ordered GaP0.25As0.5Sb0.25 (space group Amm2) was studied in DFT (PBE), where its theoretical density equals 4.918 g/cm3, its mean nearest-neighbor separation equals 2.464 Å, its unit cell dimension a equals 4.107 Å, its unit-cell parameter b equals 8.229 Å, its unit-cell edge length c equals 11.62 Å and its average nearest-neighbor distance at the 4-coordinate Ga site equals 2.518 Å. Within DFT (PBE), LiZnPS4 (space group I-4) (pressure: 1 GPa) (remark: without LO-TO splitting) is found to have a maximum zone-center phonon frequency (no LO-TO splitting) of 534 cm-1. Fe4N (space group Pm-3m) was studied in DFT (PBEsol), where its net magnetic moment μ equals 1.58 μB/atom. In the lab, it shows a saturation moment per atom of 1.77 μB (γ′, antiperovskite, 0 K). ordered MoS1.5Se0.5 (space group P3m1) (+0.5% uniaxial deformation along [11-20]) was studied in HSE06@PBE, where its theoretical minimum direct band gap equals 1.923 eV. Within WC, ordered Si2.25Ge0.75N4 (space group P1) (biaxially strained by -1.5% in the (100) plane) is found to have a theoretical bandgap of 4.09 eV. Within HSE06@PBE, BAlP2 (space group R3m) is found to have a theoretical minimum direct band gap of 2.370 eV. Within GW (G0W0 from PBE), WSeTe (space group P6_3mc) is found to have a theoretical bandgap of 0.92 eV. Within PBE+U, TlAu2CrF6 (thallium gold chromium fluoride) (space group Fm-3m) is found to have a unit cell dimension a of 8.814 Å. Within DFT (r2SCAN), CdZn2OTe2 (space group Cm) is found to have an enthalpy of formation of -0.69 eV per atom. La3Pt3As4 (space group I-43d) was studied in PBEsol+SOC, where its average DOS within approximately ±0.4 eV of the Fermi level equals 0.804 states/eV per atom. GeBi2Sb2Te7 (space group P-3m1) (-1.5% uniaxial deformation along [11-20]) was studied in rev-vdW-DF2, where its unit cell dimension a equals 4.340 Å, its unit-cell edge length c equals 23.99 Å, its theoretical density equals 6.971 g/cm3, its mean nearest-neighbor separation equals 3.051 Å, its distance from antimony to the closest atom in its first coordination shell equals 3.021 Å and its longest center-to-vertex distance in the Sb coordination polyhedron equals 3.197 Å. Within CHGNet 0.3.0 (machine-learned potential), ordered Sn0.125Si0.375Ge0.5 (space group Amm2) is found to have a lowest optical phonon frequency at Γ (imaginary shown as negative) of 38.12 cm-1. Within DFT (PBE), ordered W0.75Mo0.25O3 (space group P4) (+2% uniaxial deformation along [001]) is found to have a strain energy per atom of 1.681 meV per atom and an axial stress under uniaxial loading (tensile positive) of 1.506 GPa. Within DFT (r2SCAN), PdNiSi2 (palladium nickel silicide) (space group Pmc2_1) (remark: doubtful: it includes the strain energy of another functional's geometry) is found to have an enthalpy of formation of -0.48 eV per atom. Within DFT (PBEsol), monoclinic InGaO3 is found to have a mean atomic volume of 12.4 Å³ per atom. Experimentally, InGaO3 (P63/mmc) has a volume of 11.42 Å³/atom (diffraction). Within GFN1-xTB (tight binding), γ-CuI (biaxially strained by +2% in the (111) plane) is found to have a reciprocal of the direction-averaged inverse hole effective mass of 0.908 mₑ, a strain energy per atom of 6.629 meV per atom and a mean biaxial stress (tension positive) of 1.765 GPa. In the lab, unstrained CuI (γ, F-43m) shows a hole mass of 1.4 m_e. wurtzite CdTe (+1.5% uniaxial deformation along [1-100], cell otherwise fixed) was studied in Stillinger-Weber (force field), where its strain energy per atom equals 1.178 meV per atom and its axial stress under uniaxial loading (tensile positive) equals 0.722 GPa. Ge4SSe3 (space group Pm) (+3.6% uniaxial strain along [100]) was studied in HSE06@PBE, where its theoretical bandgap equals 1.61 eV. Measurements on GeS0.25Se0.75 (alloy, Pnma) find a band gap of 1.27 eV (nanostructure, diffuse reflectance). TaTi3Se8 (tantalum titanium selenide) (space group P-3m1) (biaxially strained by +2.4% in the (0001) plane) was studied in PBE+D3(BJ), where its unit cell dimension a equals 3.556 Å, its unit-cell edge length c equals 23.42 Å, its theoretical density equals 6.191 g/cm3, its mean nearest-neighbor separation equals 2.571 Å, its distance from tantalum to the closest atom in its first coordination shell equals 2.616 Å and its longest center-to-vertex distance in the Ta coordination polyhedron equals 2.616 Å. Within SCC-DFTB (tight binding), hcp Ag (space group P63/mmc) (-2% biaxial strain in the (0001) plane) is found to have a mean atomic volume of 19.0 Å³ per atom. Experimentally, unstrained Ag (P63/mmc) has a volume of 17.81 Å³/atom (diffraction). Ru2Co5Ni intermetallic (space group P4/mmm) was studied in PET-OMat-S (machine-learned potential) (remark: without LO-TO splitting), where its maximum zone-center phonon frequency (no LO-TO splitting) equals 252 cm-1. MgCrO4 (magnesium chromium oxide) (space group Cmcm) was studied in optB88-vdW, where its theoretical bandgap equals 2.38 eV. SnSi2 (tin silicide) (space group I-4m2) was studied in MACE-MPA-0 (machine-learned potential), where its isotropic shear modulus μ (Hill approximation) equals 29.60 GPa, its VRH-averaged elastic modulus E equals 77.98 GPa, its elastic stiffness c11 equals 111.8 GPa, its elastic stiffness c12 equals 41.35 GPa, its elastic stiffness c13 equals 57.24 GPa and its elastic stiffness c33 equals 105.4 GPa. Within DFT (PBE), Tl3Cl2I (space group P-6m2) is found to have a mean atomic volume of 37.8 Å³ per atom.